Compound, Space group, Method, Result, observed
AlPO₄, #5, HSE06, theoretical min. direct gap 7.46 eV, -
RbLi₂Ag₂Br₅, #5, r2SCAN, theoretical min. direct gap 2.48 eV, -
Lu3Ta2O9(OH), Pc, r²SCANh, theoretical min. direct gap 5.52 eV; theoretical band gap in the presence of spin-orbit coupling 5.21 eV; ρ 9.34 g/cm^3; signed distance to the hull of all other phases (positive above) 24 meV atom⁻¹, -
Hf₂Ti₃Ni₂Os₃, #99, r2SCAN, ΔH_f -0.6 eV per atom, -
Mn₃O₂F₂, #109, r²SCAN+U, ΔH_f -2.3 eV per atom, -
NbC, #187, r2SCAN, average volume per atom 12 Å^3/atom, NbC (Fm-3m): volume = 11.16 Å³/atom (diffraction)
CsCdScS₃, #160, r2SCAN, theoretical energy band gap 2.1 eV, -
MgS₂O₆, #148, r2SCAN, magnetic moment per atom 0.0 μB per atom, -
Ag₃Mn₄O₈, #10, r²SCAN+U, theoretical min. direct gap 1.12 eV, -
Fe2SbAs, Pmmn, r2SCAN, ρ 7.70 g/cm^3; signed distance to the hull of all other phases (positive above) 77 meV atom⁻¹; crystal binding energy relative to isolated atoms 3.66 eV per atom; density of states at the Fermi energy 0.64 per eV per atom, -
Cs2Mn3Te4, Ibam, PBE, site magnetic moment (max.) 4.08 μ_B; net magnetization 0.00 T; E(lowest non-FM order) − E(FM) -314 meV per magnetic atom, -
V₂Ru₂C, #194, r2SCAN, theoretical energy band gap 0.0 eV, -
K₃MnHg₂Bi₃, #129, "the learned potential PET-OMATPES, at its own relaxed structure and not DFT's", MLIP-optimized volume 34.13 Å^3/atom; MLIP formation energy of the MLIP-relaxed structure -0.364 eV per atom; energy above hull after MLIP-only relaxation 46 meV atom⁻¹, -
Ti₂ZnB₂, #187, r2SCAN, shear modulus 41 GPa; Young modulus 113 GPa, -
Cs2SBr6, Fm-3m, r²SCAN+rVV10, ΔH_f -1.0 eV per atom, -
KScP2O7, P312, DD-r²SCANH, theoretical energy band gap 9.7 eV, -